Computed values

defect chalcopyrite zinc thiogallate by a calculation of effective masses (r²SCAN on HSE06's structure, without spin-orbit coupling) -> distance from the electrons' edge to the other spin's 0.00 eV, electrons' distance to the next band at their edge 0.84 eV, holes' least distance to the next band, among the states near their edge 0.00 eV, hole mass in the lightest direction 1.05 mₑ, hole mass in the heaviest direction 1.09 mₑ, distance from the holes' edge to the other spin's 0.00 eV
AlB [R-3m] by DFT-r2SCAN -> net magnetic moment 0.00 μB per atom
Na₃Sn₄S₈ [C2/m] by G₀W₀@r²SCAN -> narrowing of the bands at the Fermi level by G0W0 from r2SCAN -10 %, occupied bandwidth by G0W0 from r2SCAN 9.08 eV, quasiparticle weight Z at the Fermi level by G0W0 from r2SCAN 0.666
Pd₅CdP [P4/mmm], (101) surface by DFT-r2SCAN -> surface energy 1.45 J/m²
L12 MnNi₃ by DFT-r2SCAN -> shear modulus 100 GPa, Young's modulus 256 GPa
magnesium metagermanate ilmenite by DFT-HSE06 -> lattice thermal conductivity along a at 300 K by the Boltzmann equation in HSE06 17.60 W/(m K), lattice thermal conductivity along b at 300 K by the Boltzmann equation in HSE06 17.60 W/(m K), lattice thermal conductivity along c at 300 K by the Boltzmann equation in HSE06 13.68 W/(m K), free path beyond which half of the heat is carried at 300 K by the Boltzmann equation in HSE06 62.1 nm, mean lattice thermal conductivity with one isotope of each element at 300 K by the Boltzmann equation in HSE06 16.71 W/(m K), share of the heat-carrying phonons' scattering that is by four-phonon collisions at 300 K by the Boltzmann equation in HSE06 3.0 %
CdClF [P4/nmm] by r²SCAN+D4 -> net magnetic moment 0.00 μB per atom
ScPdZn [Cmcm] by DFT-r2SCAN -> ratio of the second-greatest to the greatest of the three principal plasma energies 0.77, share of sunlight that a flat surface absorbs 39 %, transmittance of daylight through a film 10 nm thick 41 %, plasmonic quality −ε1/ε2 at 633 nm 0.51, reflectance at 633 nm 58 %, contrast of the reflectance between polarisations at 633 nm 10 points
Gd₂OsAg [P4/mmm] by DFT-r2SCAN -> net magnetic moment 3.61 μB per atom
Zn₂SeS [P-4m2], (110) surface by r²SCAN+rVV10 -> surface energy 0.80 J/m²
Mn₆Co₅Ga [Cmmm] by DFT-r2SCAN -> net magnetic moment 2.26 μB per atom
CdSb2O6 [P-31m] by DFT-HSE06 -> computed band gap 3.63 eV [measured: band gap = 3.48 eV (powder, diffuse reflectance)]
CuTi₂O₂(PO₄)₂ [P2₁/c] by r²SCAN+U -> bulk modulus 118 GPa
ZrTaN [P4/nmm] by the Boltzmann equation for a metal (on r²SCAN's electron-phonon coupling, with PBEsol's spin-orbit correction) -> mean free path of electrons at 300 K in r2SCAN, with any correction for spin-orbit coupling 6.5 nm, phonon-limited resistivity at 300 K 22.22 μΩ cm, resistivity at 300 K of a square wire 8 nm wide in r2SCAN, with any correction for spin-orbit coupling 33.4 μΩ cm, Drude lifetime of the electrons at 300 K in r2SCAN, with any correction for spin-orbit coupling 8.5 fs, ratio of the highest to the lowest resistivity by direction in r2SCAN, with any correction for spin-orbit coupling 1.52, phonon-limited resistivity at 300 K along the best direction in r2SCAN, with any correction for spin-orbit coupling 19.67 μΩ cm
Ni₂Ge₃O₈ [C2/m], (001) surface by r²SCAN+U -> surface energy 0.56 J/m²
RuZn [P4/nmm] by DFT-r2SCAN -> formation energy -0.07 eV per atom
As₈Se₃ [R-3m] by r²SCAN+D4, with independent particles -> film's extinction coefficient k at 193 nm 2.18, film's refractive index n at 193 nm 0.79
CaAg₂(CO₃)₂ [P-1] by optB86b-vdW -> volume 12.6 Å³ per atom
Sr₄BiO₇ [P2₁], (001) surface by DFT-r2SCAN -> surface energy 0.83 J/m²
WSi [P213], (100) surface by DFT-r2SCAN -> surface energy 2.50 J/m²
Ta6Co7 [R-3m] by r²SCAN+rVV10, from the Fermi surface -> mean plasma frequency 1.62 eV
Y₃ScS₆ [P2₁/m], (30-1) surface by r²SCAN+rVV10 -> surface energy 0.87 J/m²
TlAgHgSe₃ [Cm] by DFT-HSE06 -> volume 29.4 Å³ per atom
InB3O6 [Ibam] by DFT-r2SCAN -> bulk modulus 162 GPa
Pt₂Si₃ [P6₃/mmc], (10-11) surface by DFT-r2SCAN -> surface energy 1.26 J/m²
La₃Ga₅HfO₁₄ [P321] by Boltzmann equation in r²SCAN -> share of the lattice thermal conductivity that is tunnelling between modes at 300 K by the Boltzmann equation in r2SCAN 38.63 %, ratio of the best direction's lattice thermal conductivity to the worst's at 300 K by the Boltzmann equation in r2SCAN 1.41, lattice thermal conductivity in its worst direction at 300 K by the Boltzmann equation in r2SCAN 1.22 W/(m K), mean width of the phonons, as a share of their frequency, at 300 K by the Boltzmann equation in r2SCAN 3.68 %, mean lattice thermal conductivity in r2SCAN at 300 K 1.39 W/(m K)
nadorite (PbSbO₂Cl) by AMSET without the carriers' screening of phonons (r²SCAN's bands fitted to HSE06's, with spin-orbit coupling) -> mobility of holes at 600 K by AMSET 2 cm²/(V s), peak power factor with holes at 600 K by AMSET 2.5 μW/(cm K²), Seebeck coefficient with 10¹⁹ holes per cm³ at 600 K by AMSET 458 μV/K, peak figure of merit with holes at 600 K for an assumed lattice 0.14, mobility of holes at 600 K by AMSET along the second-best axis 1 cm²/(V s), rate at which polar phonons scatter holes in the pure crystal at 600 K 686.2 per ps
Si(NH2)2F2 [C2/m] by r²SCAN+D4 -> net magnetic moment 0.00 μB per atom
MgPd₂Si [Fm-3m] by DFT-r2SCAN -> computed band gap 0.00 eV
Y2AsS [R-3m] by DFT-r2SCAN -> bulk modulus 88 GPa
thallium(III) selenide (Tl₂Se₃) [P2₁/c] by optB86b-vdW -> computed band gap 0.00 eV
MgTi3N4 [Pm-3m] by DFT-r2SCAN -> volume 9.5 Å³ per atom